Simulation summary

Task: estimate the DFT (LDA) result for ordered Si0.5Ge0.5 (space group P-6m2, hexagonal) (biaxially strained by -1.5% in the (10-10) plane, cell otherwise fixed) (remark: without LO-TO splitting).
Answer: highest phonon wavenumber at q = 0 (without LO–TO splitting) 493 1/cm
Experimentally, Si0.5Ge0.5 (diamond-type random alloy, Fd-3m) has a highest zone-centre phonon of 490 cm⁻¹ (film, 300 K, Raman scattering).

Q: What does DFT-PBEsol give for TiCoCu2 (space group P4mm) (at 3 GPa)?
A: The unit-cell parameter a is 3.021 Å, the c-axis lattice parameter is 5.219 Å, the volumetric mass density is 8.154 g/cm3, the mean nearest-neighbor separation is 2.437 Å, the shortest Cu–X distance (X in the first shell) is 2.440 Å and the distance from Cu to its farthest first-shell neighbor is 3.021 Å.

Task: estimate the DFT-r2SCAN result for zinc-blende CdSe (space group F-43m) (on the lattice of HgSe).
Answer: ν (Hill average) 0.345, isotropic aggregate V_P 3.544 km/s, transverse elastic wave velocity in the polycrystal 1.723 km/s and elastic-constant Debye temperature T_D 186.1 K
Experimentally, unstrained CdSe (P63mc) has a Poisson's ratio of 0.38 (polycrystal, 295 K, from pulse-echo speeds of sound), a longitudinal speed of sound of 3.86 km/s (single crystal, 300 K, piezoelectrically active mode), a transverse speed of sound of 1.54 km/s (300 K) and a Debye temperature of 181 K.

Q: What does DFT-r2SCAN give for Ti4NbN5 (titanium niobium nitride) (space group C2/m, monoclinic) (ε = +2% along [100], all other strain components zero)?
A: The calculated E_gap is 0.00 eV.

Q: What does PET-OMat-S (machine-learned potential) give for Ni3Fe (space group Pmmn) (+3% biaxial strain in the (001) plane)?
A: The E_strained − E_unstrained is 19.45 meV atom⁻¹ and the average in-plane stress (tensile positive) is 9.039 GPa.

Task: estimate the DFT-PBE result for Mg4PdZn (space group C2/m).
Answer: shortest Pd–X distance (X in the first shell) 2.753 Å and distance from Pd to its farthest first-shell neighbor 2.768 Å

Task: estimate the DFT-r2SCAN result for α-CsPbI3 (space group Pm-3m).
Answer: volume 51.2 Å³/atom
Measurements on CsPbI3 (Pnma) find a volume of 47.46 Å³/atom (295 K, diffraction).

Q: What does MACE-MPA-0 (machine-learned potential) give for NaLiTa2S6 (sodium lithium tantalum sulfide) (space group Cmmm, orthorhombic)?
A: The bulk modulus B_0 is 71 GPa.